- TiO₂ in C2/m, monoclinic: PET-OMat-S (machine-learned potential) volume 12 Å³/atom; vs experiment: TiO2 (P42/mnm): volume = 10.39 Å³/atom (diffraction)
- YHfB₄ in P6/mmm, hexagonal, 2:2 superlattice: PET-OMAD-S (machine-learned potential) volume 11 Å³/atom
- Rb₂KAlF₆ in P-3m1, trigonal: DFT (PBEsol) volume 21 Å³/atom
- Ca₂AsCl in P4/mmm, tetragonal: PET-MAD-S 1.6 (machine-learned potential) volume 26 Å³/atom
- LaAuSn in P63/mmc: DFT (PBEsol) volume 26 Å³/atom
- Ga2SeS in R3m, -1% uniaxial strain along [1-100]: r2SCAN+D3(BJ) volume 23 Å³/atom
- orthorhombic Sb2Se3 in Pnma, +1% uniaxial strain along [001]: r2SCAN+D3(BJ) volume 28 Å³/atom; vs experiment: unstrained Sb2Se3 (Pnma): volume = 26.92 Å³/atom (diffraction)
- Ta₂CO in P-3m1, trigonal: DFT (PBEsol) volume 11 Å³/atom